How well do first-principles methods describe MnP (Pnma)?

Density: experiment: 5.776 g/cm³ (X-ray); 5.71 g/cm³; 5.706 g/cm³ (X-ray) | calculated: LDA 6.541 g/cm³; r2SCAN 5.44 g/cm³; PBEsol 6.226 g/cm³
Bulk modulus: experiment: 116 GPa (MnP-type orthorhombic, high-pressure diffraction) | calculated: PBEsol 210 GPa
Net moment: experiment: 0.65 μB (saturation moment per atom, saturation moment per Mn atom); 0.645 μB/atom (roughly, in the ferromagnetic phase, which becomes helical below 50 K); 0.6 μB (saturation moment per atom) | calculated: RPBE 0.665 μB/atom; WC 0.642 μB/atom; PBEsol 0.619 μB/atom; LDA 0.59 μB/atom; PBE 0.683 μB/atom; r2SCAN 0.756 μB/atom; revPBE 0.736 μB/atom
Formation energy: experiment: -113 kJ/mol, or -0.586 eV/atom (formation enthalpy); -103.9 kJ/mol, or -0.5384 eV/atom (formation enthalpy, powder) | calculated: PET-OMat-S (machine-learned potential) -0.663 eV/atom; LDA -0.757 eV/atom; r2SCAN -0.55 eV/atom; SevenNet-l3i5 (machine-learned potential) -0.655 eV/atom; PBEsol -0.741 eV/atom; SevenNet-0 (machine-learned potential) -0.632 eV/atom
Band gap: experiment: 0 eV (a metal, no gap) | calculated: LDA 0.00 eV; PBEsol 0.00 eV; AM05 0.00 eV; r2SCAN 0.00 eV; PBE 0.00 eV; WC 0.00 eV; PW91 0.00 eV; LDA (VWN) 0.00 eV; RPBE 0.00 eV; revPBE 0.00 eV
Volume: experiment: 12.34 Å³/atom (diffraction) | calculated: PBEsol 11.45 Å³/atom; MACE-MPA-0 (machine-learned potential) 11.45 Å³/atom; LDA 10.91 Å³/atom; SevenNet-l3i5 (machine-learned potential) 11.95 Å³/atom; SevenNet-0 (machine-learned potential) 11.82 Å³/atom; PET-MAD-S 1.6 (machine-learned potential) 11.12 Å³/atom; CHGNet 0.3.0 (machine-learned potential) 11.9 Å³/atom; r2SCAN 13.12 Å³/atom; PET-OMat-S (machine-learned potential) 12.08 Å³/atom; revPBE 12.3 Å³/atom